DFT results

Experiment gives Ba3NiSb2O9 (P63mc) a = 5.837, c = 14.392 Å (hexagonal elpasolite, X-ray diffraction). We ran r2SCAN0 on 6H-B Ba₃NiSb₂O₉ and found that its lattice parameter a is 5.766 Å and its unit cell dimension c is 14.228 Å.

We ran GGA-PBEsol on NaSmP2S6 (P21/c) and found that its lattice parameter a is 11.590 Å and its interaxial angle β is 111.87 °.

In experiments on Ni2HfGa (Fm-3m), a = 6.045 Å (diffraction). We ran GGA-PBE on L21 Ni₂HfGa and found that its lattice parameter a is 6.088 Å.

In the lab, La2O2S (P-3m1) shows a = 4.049, c = 6.939 Å (diffraction). We ran MS2 on hexagonal lanthanum oxysulfide and found that its lattice parameter a is 4.037 Å and its unit cell dimension c is 6.918 Å.

Experimentally, Li3Al2 (R-3m) has a = 4.482, c = 14.18 Å (powder X-ray diffraction). When the Li-Al compound Li₃Al₂ (R3̄m, rhombohedral) is calculated with optB86b-vdW, the lattice parameter a is 4.454 Å and the unit cell dimension c is 14.030 Å.

Experimentally, NiP2 (C2/c) has a = 6.374, b = 5.616, c = 5.629 Å (single crystal, 100 K, single-crystal X-ray diffraction, on the paper's own axes). We ran rVV10 on monoclinic NiP2 (C2/c) and found that its lattice parameter a is 6.597 Å, its unit-cell parameter b is 5.652 Å, its unit cell dimension c is 5.675 Å and its interaxial angle β is 119.32 °.

Experiment gives ZnSb (Pbca) a = 6.218, b = 7.741, c = 8.115 Å (diffraction, on the paper's own axes). We ran r2SCANh on orthorhombic zinc monoantimonide (Pbca, orthorhombic) and found that its lattice parameter a is 6.200 Å, its unit-cell parameter b is 7.735 Å and its unit cell dimension c is 8.135 Å.

Experiment gives YNi2B2C (I4/mmm) a = 3.533 Å (298 K). We ran revPBE+D3 on yttrium nickel borocarbide (I4/mmm, tetragonal) and found that its lattice parameter a is 3.500 Å and its unit cell dimension c is 10.306 Å.

As measured, NaNbO3 (Pbcm) has a = 5.503, b = 5.568, c = 15.516 Å (diffraction, on the paper's own axes). We ran PBE+D3 on P-phase sodium niobate (Pbcm, orthorhombic) and found that its lattice parameter a is 5.511 Å, its unit-cell parameter b is 5.587 Å and its unit cell dimension c is 15.475 Å.

When MgF2 (P42/mnm) is measured, a = 4.623, c = 3.052 Å (tetragonal, 298 K). When rutile magnesium fluoride is calculated with HSEsol, the lattice parameter a is 4.595 Å and the unit cell dimension c is 3.034 Å.

Measurements on Ca2Fe2O5 (Pnma) find a = 5.426, c = 5.597 Å (powder, 295 K, X-ray Rietveld refinement, on the paper's own axes). We ran GGA-PBE on dicalcium ferrite (Pnma, orthorhombic) and found that its lattice parameter a is 5.479 Å, its unit-cell parameter b is 14.810 Å and its unit cell dimension c is 5.579 Å.

Experiment gives Zr2Ag (I4/mmm) a = 3.253 Å (C11b). We ran r2SCAN0 on the Zr-Ag compound Zr₂Ag (I4/mmm, tetragonal) and found that its lattice parameter a is 3.265 Å and its unit cell dimension c is 12.001 Å.

In experiments on NaLuS2 (R-3m), a = 3.885, c = 19.87 Å (α-NaFeO2 type, X-ray diffraction). When sodium lutetium sulfide (R3̄m, rhombohedral) is calculated with MS2, the lattice parameter a is 3.865 Å and the unit cell dimension c is 19.780 Å.

In experiments on Ni3TeO6 (R3), a = 5.103, c = 13.755 Å (diffraction). We ran vdW-DF-cx on nickel orthotellurate (R3, rhombohedral) and found that its lattice parameter a is 5.092 Å and its unit cell dimension c is 13.763 Å.

In experiments on InAs (F-43m), a = 6.058 Å (298 K). When indium arsenide is calculated with AM05, the lattice parameter a is 6.100 Å.

As measured, Cr3Ga (Pm-3n) has a = 4.64 Å (Cr3Si type). When A15 Cr₃Ga (Pm3̄n, cubic) is calculated with rVV10, the lattice parameter a is 4.612 Å.

We ran GGA-PBEsol on the potassium palladium selenide K₂PdSe₁₀ (Pbam, orthorhombic) and found that its lattice parameter a is 8.193 Å, its unit-cell parameter b is 16.223 Å and its unit cell dimension c is 11.017 Å.

Experimentally, FeSb2S4 (Pnma) has a = 11.401, b = 3.758, c = 14.148 Å (diffraction, on the paper's own axes). We ran PBE+D3 on berthierite (FeSb₂S₄) and found that its lattice parameter a is 11.013 Å, its unit-cell parameter b is 3.611 Å and its unit cell dimension c is 13.388 Å.

As measured, NbO2 (I41/a) has a = 13.71, c = 5.985 Å (tetragonal, superstructure cell of rutile type). We ran HSE on α-niobium dioxide and found that its lattice parameter a is 13.705 Å and its unit cell dimension c is 5.941 Å.

Experimentally, RuO2 (Pa-3) has a = 4.859 Å (time-of-flight neutron powder diffraction). We ran GGA-PBEsol on RuO2 (Pa-3) and found that its lattice parameter a is 4.817 Å.

Experimentally, SbSBr (Pnma) has a = 8.26, b = 3.97, c = 9.79 Å (diffraction, on the paper's own axes). When antimony sulfobromide (Pnma, orthorhombic) is calculated with BLYP (remark: it relaxed far from the starting structure), the lattice parameter a is 9.488 Å, the unit-cell parameter b is 4.128 Å and the unit cell dimension c is 13.003 Å.

When Ta (Im-3m) is measured, a = 3.3 Å (bcc, 298 K). When bcc tantalum is calculated with rVV10, the lattice parameter a is 3.339 Å.

Experimentally, Ti3SiC2 (P63/mmc) has a = 3.065, c = 17.67 Å (powder, XRD). We ran r2SCAN+D3 on Ti3SiC2 (P63/mmc) and found that its lattice parameter a is 3.051 Å and its unit cell dimension c is 17.593 Å.

Experimentally, Mg0.75Cd0.25 (P63/mmc) has a = 6.273, c = 5.08 Å (hexagonal). When Ni3Sn-type Mg₀.₇₅Cd₀.₂₅ is calculated with HSE, the lattice parameter a is 6.285 Å and the unit cell dimension c is 5.120 Å.